In3AsP2 [Imm2] (temperature: 300) was studied in Boltzmann equation in the hybrid HSE06, where its Tr(κ$_{ph}$)/3 at 300 K at the HSE06 level equals 46.57 W/(m K), its smallest principal value of the HSE06 BTE lattice thermal conductivity tensor at 300 K equals 45.91 W/(m K), its HSE06 Boltzmann-transport lattice thermal conductivity anisotropy (highest/lowest direction) at 300 K equals 1.04, its HSE06 average phonon linewidth-to-frequency ratio at 300 K equals 0.7 % and its proportion of lattice thermal conductivity due to interband phonon tunnelling at 300 K (Boltzmann transport, HSE06) equals 0.18 %.

Within Boltzmann equation in the hybrid HSE06, orthorhombic KCuHfSe$_3$ [#63] (temperature: 300) is found to have a Tr(κ$_{ph}$)/3 at 300 K at the HSE06 level of 1.6 W/(m K), a smallest principal value of the HSE06 BTE lattice thermal conductivity tensor at 300 K of 0.45 W/(m K), a HSE06 Boltzmann-transport lattice thermal conductivity anisotropy (highest/lowest direction) at 300 K of 5.22, a HSE06-BTE average phonon linewidth normalized by frequency at 300 K of 3.97 % and a proportion of lattice thermal conductivity due to interband phonon tunnelling at 300 K (Boltzmann transport, HSE06) of 10.23 %.

rhombohedral Zn$_2$NiSeO$_6$ [#146] (temperature: 300) was studied in Boltzmann equation in the hybrid HSE06 (remark: without scattering by spins), where its Tr(κ$_{ph}$)/3 at 300 K at the HSE06 level equals 4.87 W/(m K), its smallest principal value of the HSE06 BTE lattice thermal conductivity tensor at 300 K equals 3.57 W/(m K) and its HSE06 Boltzmann-transport lattice thermal conductivity anisotropy (highest/lowest direction) at 300 K equals 1.55.

Within Boltzmann equation in the hybrid HSE06, orthorhombic AgMg$_2$AlS$_4$ [#31] (temperature: 300) is found to have a Tr(κ$_{ph}$)/3 at 300 K at the HSE06 level of 2.98 W/(m K), a smallest principal value of the HSE06 BTE lattice thermal conductivity tensor at 300 K of 2.67 W/(m K), a HSE06 Boltzmann-transport lattice thermal conductivity anisotropy (highest/lowest direction) at 300 K of 1.18, a HSE06-BTE average phonon linewidth normalized by frequency at 300 K of 2.37 % and a proportion of lattice thermal conductivity due to interband phonon tunnelling at 300 K (Boltzmann transport, HSE06) of 6.87 %.

Within Boltzmann equation in the hybrid HSE06, cubic Ga$_3$AlP$_4$ [#215] (temperature: 300) is found to have a Tr(κ$_{ph}$)/3 at 300 K at the HSE06 level of 62.93 W/(m K), a smallest principal value of the HSE06 BTE lattice thermal conductivity tensor at 300 K of 62.93 W/(m K), a HSE06 Boltzmann-transport lattice thermal conductivity anisotropy (highest/lowest direction) at 300 K of 1.00, a HSE06-BTE average phonon linewidth normalized by frequency at 300 K of 0.56 % and a proportion of lattice thermal conductivity due to interband phonon tunnelling at 300 K (Boltzmann transport, HSE06) of 0.34 %.

Within Boltzmann equation in the hybrid HSE06, orthorhombic KSrNb$_2$O$_6$F [#46] (temperature: 300) is found to have a Tr(κ$_{ph}$)/3 at 300 K at the HSE06 level of 2.05 W/(m K), a smallest principal value of the HSE06 BTE lattice thermal conductivity tensor at 300 K of 1.71 W/(m K), a HSE06 Boltzmann-transport lattice thermal conductivity anisotropy (highest/lowest direction) at 300 K of 1.48, a HSE06-BTE average phonon linewidth normalized by frequency at 300 K of 4.25 % and a proportion of lattice thermal conductivity due to interband phonon tunnelling at 300 K (Boltzmann transport, HSE06) of 36.29 %.

Experimentally, CuInTe2 (I-42d) has a thermal conductivity of 4.9 W/(m K) (chalcopyrite, 300 K). Within Boltzmann equation in the hybrid HSE06, chalcopyrite copper indium ditelluride (temperature: 300) is found to have a Tr(κ$_{ph}$)/3 at 300 K at the HSE06 level of 6.9 W/(m K), a smallest principal value of the HSE06 BTE lattice thermal conductivity tensor at 300 K of 6.82 W/(m K), a HSE06 Boltzmann-transport lattice thermal conductivity anisotropy (highest/lowest direction) at 300 K of 1.03, a HSE06-BTE average phonon linewidth normalized by frequency at 300 K of 1.40 % and a proportion of lattice thermal conductivity due to interband phonon tunnelling at 300 K (Boltzmann transport, HSE06) of 2.00 %.

GaAl2N3 [Cmc21] (temperature: 300) was studied in Boltzmann equation in the hybrid HSE06, where its Tr(κ$_{ph}$)/3 at 300 K at the HSE06 level equals 111.1 W/(m K), its smallest principal value of the HSE06 BTE lattice thermal conductivity tensor at 300 K equals 105.09 W/(m K), its HSE06 Boltzmann-transport lattice thermal conductivity anisotropy (highest/lowest direction) at 300 K equals 1.14, its HSE06-BTE average phonon linewidth normalized by frequency at 300 K equals 0.28 % and its proportion of lattice thermal conductivity due to interband phonon tunnelling at 300 K (Boltzmann transport, HSE06) equals 0.17 %.

Within Boltzmann equation in the hybrid HSE06, palmierite-type tristrontium phosphate (temperature: 300) is found to have a Tr(κ$_{ph}$)/3 at 300 K at the HSE06 level of 1.5 W/(m K), a smallest principal value of the HSE06 BTE lattice thermal conductivity tensor at 300 K of 1.39 W/(m K), a HSE06 Boltzmann-transport lattice thermal conductivity anisotropy (highest/lowest direction) at 300 K of 1.24, a HSE06-BTE average phonon linewidth normalized by frequency at 300 K of 5.46 % and a proportion of lattice thermal conductivity due to interband phonon tunnelling at 300 K (Boltzmann transport, HSE06) of 27.06 %.

monoclinic LaCoN$_3$ [#14] (temperature: 300) was studied in Boltzmann equation in the hybrid HSE06 (remark: without scattering by spins), where its Tr(κ$_{ph}$)/3 at 300 K at the HSE06 level equals 2.83 W/(m K), its smallest principal value of the HSE06 BTE lattice thermal conductivity tensor at 300 K equals 2.17 W/(m K) and its HSE06 Boltzmann-transport lattice thermal conductivity anisotropy (highest/lowest direction) at 300 K equals 1.91.

In the lab, ZnTe (F-43m) shows a thermal conductivity of 18 W/(m K) (300 K). Within Boltzmann equation in the hybrid HSE06, cubic zinc telluride (temperature: 300) is found to have a Tr(κ$_{ph}$)/3 at 300 K at the HSE06 level of 17.38 W/(m K), a smallest principal value of the HSE06 BTE lattice thermal conductivity tensor at 300 K of 17.38 W/(m K), a HSE06 Boltzmann-transport lattice thermal conductivity anisotropy (highest/lowest direction) at 300 K of 1.00, a HSE06-BTE average phonon linewidth normalized by frequency at 300 K of 0.99 % and a proportion of lattice thermal conductivity due to interband phonon tunnelling at 300 K (Boltzmann transport, HSE06) of 0.67 %.

Measurements on B (phase not stated) find a thermal conductivity of 28.6 W/(m K) (polycrystal, 293 K). Within Boltzmann equation in the hybrid HSE06, α-B [R-3m] (temperature: 300) is found to have a Tr(κ$_{ph}$)/3 at 300 K at the HSE06 level of 137.15 W/(m K), a smallest principal value of the HSE06 BTE lattice thermal conductivity tensor at 300 K of 107.80 W/(m K), a HSE06 Boltzmann-transport lattice thermal conductivity anisotropy (highest/lowest direction) at 300 K of 1.82, a HSE06-BTE average phonon linewidth normalized by frequency at 300 K of 0.19 % and a proportion of lattice thermal conductivity due to interband phonon tunnelling at 300 K (Boltzmann transport, HSE06) of 0.27 %.